MoSbOF9 (P21/c): calculated and measured properties

### Volume
| source | value | notes |
|---|---|---|
| r²SCAN+rVV10 | 14.13 Å³/atom | calculated |
| experiment | 15.52 Å³/atom | diffraction |